With DFT (PBEsol), we obtain for Pt5Cu7 (space group Cm) a ΔEf of -0.10 eV atom⁻¹. With HSE06+D3(BJ), we obtain for laitakarite (Bi4Se3) (space group R-3m) (-2% (10-10) biaxial strain) a strain energy of 5.748 meV per atom and a mean in-plane stress σ∥ (positive = tensile) of -1.663 GPa. Calculations on Te (space group R-3) (at 1 GPa) with TASK yield a theoretical minimum direct band gap of 1.191 eV. Experimentally, Te (P3121) at ambient pressure has a band gap of 0.33 eV. Calculations on InWCa2O6 (space group Fm-3m) with DFT-LDA yield a theoretical bandgap energy of 0.00 eV. Calculations on Pb2TiBaO6 (space group P4mm) with MACE-MPA-0 (machine-learned potential) yield an average volume per atom of 15.3 Å^3/atom. With SevenNet-l3i5+D3(BJ) (machine-learned potential), we obtain for La2CI2 (space group P-3m1) an average volume per atom of 30.5 Å^3/atom. With r2SCAN+rVV10+SOC, we obtain for Pb4La3 (space group Immm) a theoretical bandgap energy of 0.00 eV. Calculations on Ga2Al5N4Bi3 (space group R3m) with DFT (PBEsol) yield an electronic DOS in a window of about ±0.4 eV centered on the Fermi energy of 0.228 states/eV per atom.